DFT-r2SCAN gives Ti8In (I4/mmm) a mean atomic volume of 17.7 Å³/atom. DFT-r2SCAN gives MgZnO2 (Pmmn) (at 8 GPa) a calculated VBM–CBM gap of 3.35 eV. Experiment gives Mg0.5Zn0.5O (alloy) a band gap of 4.5 eV (film, metastable solid solution). DFT-r2SCAN predicts that CaRh₂ (Fd3̄m) has a density of electronic states g(E) within roughly 0.2 eV on either side of the Fermi level of 1.014 states/eV per atom. DFT-PBEsol predicts that CrMo (Fd3̄m) has a mean atomic volume of 13.3 Å³/atom. r2SCAN-L gives Co4SnSi7 (P-43m) an E_f of -0.22 eV/atom. DFT-PBEsol predicts that Ag₂CuPbTe₄ (I4̄2m) has a density of electronic states g(E) within roughly 0.2 eV on either side of the Fermi level of 0.518 states/eV per atom, a VRH shear modulus G of 10.71 GPa, a Young's modulus E in the Hill approximation of 29.93 GPa, an elastic stiffness c11 of 57.11 GPa, an elastic stiffness c12 of 43.32 GPa and an elastic stiffness c13 of 45.29 GPa. SevenNet-l3i5 (machine-learned potential) predicts that K₂ZrTaO₆ (Fm3̄m) has a lowest optical-branch frequency at the BZ center (negative for an imaginary mode) of 118.7 cm-1. DFT-PBEsol predicts that Al₂Se₅ (I4/m) (-0.5% isotropic strain within the (001) plane) has a total energy per atom referenced to zero strain of 0.249 meV atom⁻¹ and an average in-plane stress (tensile positive) of -0.263 GPa. r2SCAN+SOC gives Ba₂ScRuO₆ (Fm3̄m) (remark: not the ground state) a maximum local spin moment of 1.984 Bohr magnetons and a highest atom-resolved orbital moment m_L in absolute value of 0.020 Bohr magnetons. As measured, it has an ordered moment of 2.04 μB (for Ru, 3 K, neutron powder diffraction). PET-OMat-S (machine-learned potential) gives LaSi₂NbO₈ (I4̄m2) a VRH shear modulus G of 60.49 GPa, a Young's modulus E in the Hill approximation of 162.1 GPa, an elastic stiffness c11 of 295.1 GPa, an elastic stiffness c12 of 49.19 GPa, an elastic stiffness c13 of 117.8 GPa and an elastic stiffness c33 of 405.9 GPa. HSEsol predicts that W₆AlGa₂C₃ (Cm) has a density of electronic states g(E) within roughly 0.4 eV on either side of the Fermi level of 0.469 states/eV per atom and an alloy formation enthalpy from the R3m parent compounds W₂GaC and W₂AlC of 5.689 meV atom⁻¹. PBEsol+D3(BJ) gives zinc-blende GaN (F-43m) (+4.5% shear strain between [110] and [001]) a total energy per atom referenced to zero strain of 10.91 meV atom⁻¹ and a shearing stress (τ) of 6.942 GPa.